In the lab, NiO (Fm-3m) shows a volume of 9.08 Å³/atom (diffraction). We ran GGA-PBE on NiO (space group Fm-3m) (remark: not the ground state) and found that its volume is 9 Å³ per atom.